Computed values

HSE06@PBE predicts that CsLaNF (R3m) (+3% uniaxial strain along [11-20]) has a computed smallest valence-to-conduction band gap at the same k-point of 2.379 eV. HSEsol gives GeO4Zr (#123) a computed smallest valence-to-conduction band gap at the same k-point of 0.360 eV. PBEsol gives rhombohedral double perovskite Ba2BiO6Ta (uniaxially strained by +1% along [0001]) a computed smallest valence-to-conduction band gap at the same k-point of 2.514 eV. When Ba2BiO6Ta (R-3) is measured, the band gap is 3.2 eV (film, 40 nm, optical absorption). PBEsol predicts that Cd2ZnTe3 (P3m1) (-3.6% biaxial strain in the (0001) plane) has a computed smallest valence-to-conduction band gap at the same k-point of 0.546 eV. HSEsol gives C4HfSi3 (#156) a computed smallest valence-to-conduction band gap at the same k-point of 1.591 eV. rev-vdW-DF2 predicts that F2GeI2Sn (#166) has a computed smallest valence-to-conduction band gap at the same k-point of 2.046 eV. r2SCAN0 predicts that O7TaY3 (#67) has a computed smallest valence-to-conduction band gap at the same k-point of 4.540 eV. PBE+D3(BJ) gives Ga4SSe2Te (#156) (uniaxially strained by +1% along [11-20]) a computed smallest valence-to-conduction band gap at the same k-point of 0.315 eV. HSE06@PBE gives BGaNP (#187) (1 GPa) a computed smallest valence-to-conduction band gap at the same k-point of 1.436 eV. GFN1-xTB (tight binding) predicts that Si11Sn (#115) has a computed smallest valence-to-conduction band gap at the same k-point of 0.448 eV. HSE06 predicts that C3Ge2Si3 (#35) ((001) in-plane biaxial strain of +1.5%) has a computed smallest valence-to-conduction band gap at the same k-point of 0.490 eV. HSE06@PBE gives O3SnZn (#12) (uniaxially strained by +4.5% along [001]) a computed smallest valence-to-conduction band gap at the same k-point of 2.420 eV. In the lab, unstrained O3SnZn (R-3) shows an optical gap of 3.7 eV (at an unstated temperature, by optical absorption).